## B5PAsSb3 in R3m, +1.5% biaxial strain in the (10-10) plane, other dimensions held
CHGNet 0.3.0 (machine-learned potential) results
frequency of the lowest Γ-point optical mode (negative values denote imaginary frequencies): 47.34 cm-1

## MnCrB2 in Amm2
r2SCAN+SOC results
calculated band gap E_g: 0.00 eV

## HfAuAl in No. 216, +1% equibiaxial strain in (001), other strain components zero
DFT-HSE06 results
calculated band gap E_g: 0.91 eV

## AgCu in Pm-3m
HISS results
calculated band gap E_g: 0.00 eV

## SrRhP in No. 194
DFT-r2SCAN results
remark: doubtful
ρ_0λ along c: 103.3 10⁻¹⁶ Ω m²

## monoclinic NO2
rVV10 results
remark: without LO-TO splitting
highest optical phonon frequency at Γ: 1677 cm-1
expt.: NO2 (Im-3): highest zone-centre phonon 1724 cm⁻¹ (Raman)

## CsPd2H in No. 227
optB88-vdW results
volume: 19.0 A^3/atom

## HfPtS3Se in No. 8
r2SCAN+rVV10 results
average electron effective mass: 0.45 m₀

## LiZn3 in P63/mmc
r2SCAN+SOC results
volume: 13.8 A^3/atom

## MgCd2Zn2O5 in No. 160, +2% equibiaxial strain in (10-10), other strain components zero
DFT-HSE06 results
calculated band gap E_g: 1.73 eV

## NbWTi2C4 in R3m
DFT-HSE06 results
E_f: -0.66 eV per atom

## WC-type ZrSe
r2SCAN+rVV10 results
average DOS within approximately ±0.2 eV of the Fermi level: 0.087 states/eV per atom